Computed values

- Mg2Zn3Se5 [I-4m2]: DFT-PBEsol (remark: without LO-TO splitting) highest zone-center phonon 342 cm-1
- Cu2STe [R3m]: DFT-PBEsol (remark: without LO-TO splitting) highest zone-center phonon 331 cm-1
- KSnH [Ama2]: DFT-HSE06 (remark: without LO-TO splitting) highest zone-center phonon 1536 cm-1
- Hf4PdAl [I422]: DFT-r2SCAN (remark: without LO-TO splitting) highest zone-center phonon 346 cm-1
- TlBiSTe [R3m], at the lattice parameters of KBiSTe: DFT-HSE06 (remark: without LO-TO splitting) highest zone-center phonon 179 cm-1
- Sc3CoAl3Ge2 [P-62m], +1.5% biaxial strain in the (10-10) plane: SevenNet-l3i5 (machine-learned potential) (remark: without LO-TO splitting) highest zone-center phonon 380 cm-1
- TlSbF4 [C2], (001) in-plane biaxial strain of -1%: DFT-r2SCAN (remark: without LO-TO splitting) highest zone-center phonon 511 cm-1
- MnP-type platinum monogermanide, (100) in-plane biaxial strain of -1.5%: DFT-PBEsol (remark: without LO-TO splitting) highest zone-center phonon 255 cm-1
- RbNaTeI6 [P312]: PET-MAD-S 1.6 (machine-learned potential) (remark: doubtful: it relaxed to a cell whose proportions differ from the given one's by over 8%; without LO-TO splitting) highest zone-center phonon 178 cm-1
- TiSi3C4 [P3m1], ε_[0001] = +1.6%, uniaxial: DFT-PBEsol (remark: without LO-TO splitting) highest zone-center phonon 832 cm-1
- MoC [Cmcm], at 8 GPa: DFT-HSE06 (remark: without LO-TO splitting) highest zone-center phonon 583 cm-1
- TiClI3 [P63mc]: r2SCAN+D3(BJ) (remark: without LO-TO splitting) highest zone-center phonon 463 cm-1
- HfSeTe [P3m1], at 4.5 GPa: optB88-vdW (remark: without LO-TO splitting) highest zone-center phonon 206 cm-1
- Li3PSe4 (lithium tetraselenophosphate) [Pmn21]: DFT-HSE06 (remark: without LO-TO splitting) highest zone-center phonon 460 cm-1
- α-lead dioxide, ε_[100] = +0.5%, uniaxial: PET-OMAD-S+D3(BJ) (machine-learned potential) (remark: without LO-TO splitting) highest zone-center phonon 599 cm-1 [experiment: unstrained PbO2 (P42/mnm): highest zone-centre phonon = 653 cm⁻¹ (Raman)]
- Y2Se3 (yttrium(III) selenide) [Fddd]: DFT-HSE06 (remark: without LO-TO splitting) highest zone-center phonon 231 cm-1